First-principles data

According to HSE06, K3AuGe4 (space group Pmmn) has a calculated band gap of 1.2 eV. At the r2SCAN+rVV10 level, tetragonal Sc2SiSe (space group I41/amd) shows a calculated band gap of 0.0 eV. At the HSE06 level, MgMnTi2O6 (space group R3) shows a calculated band gap of 3.7 eV. According to r2SCAN, La2GdO3 (space group P-3m1) has a calculated band gap of 0.0 eV. According to HSE06, tetragonal CaLaAlO4 (space group I4mm) has a calculated band gap of 4.6 eV. At the DD-RSH-CAM level, MgCl6 (space group P-1) shows a calculated band gap of 5.7 eV. According to HSE06, triclinic Rb4H4Te2O10·10H2O (space group P-1) has a calculated band gap of 5.3 eV. Measurements on LiI (Fm-3m) find a band gap of 6.1 eV (NaCl structure). According to HSE06, cubic LiI (space group Fm-3m) has a calculated band gap of 5.3 eV. According to HSE06, α-PbO2-type MgH2 has a calculated band gap of 4.7 eV. At the HSE06 level, orthorhombic NaPtAlO4 (space group Imma) shows a calculated band gap of 1.9 eV. At the HSE06 level, orthorhombic Sr3Zr2O7 (space group Ccce) shows a calculated band gap of 5.4 eV. According to HSE06+D3, orthorhombic BaSnS3 (space group Pnma) has a calculated band gap of 1.7 eV. According to HSE06, orthorhombic K2RuO4 (space group Pnma) has a calculated band gap of 2.6 eV. According to HSE06, orthorhombic LaInO3 has a calculated band gap of 4.3 eV. At the HSE06 level, monoclinic AuInI4 (space group P21/m) shows a calculated band gap of 2.7 eV. Experiment gives MgSiAs2 (I-42d) a band gap of 1.83 eV. According to r2SCAN0, chalcopyrite MgSiAs2 has a calculated band gap of 2.6 eV. According to HSE06, clinokurchatovite CaMgB2O5 has a calculated band gap of 7.4 eV. In experiments on Cd0.25Zn0.75Se (alloy, F-43m), the band gap is 2.46 eV (film, 15 K, photoluminescence). At the HSE06 level, cubic ordered Cd0.25Zn0.75Se (space group P-43m) shows a calculated band gap of 2.0 eV. At the HSE06 level, orthorhombic perovskite CaCrO3 shows a calculated band gap of 2.1 eV. At the HSE06 level, rhombohedral InGeSe3 (space group R-3) shows a calculated band gap of 1.4 eV. According to r2SCAN, orthorhombic BaO3 (space group Aea2) has a calculated band gap of 3.0 eV. At the revTPSS level, tetragonal Tm5Co2Ag (space group I4/mcm) (remark: 4f levels left out) shows a calculated band gap of 0.0 eV. At the HSE06 level, parawollastonite (CaSiO3) shows a calculated band gap of 6.7 eV. At the HSE06 with spin-orbit coupling level, orthorhombic Ag2PdO2 (space group Immm) shows a calculated band gap of 1.1 eV.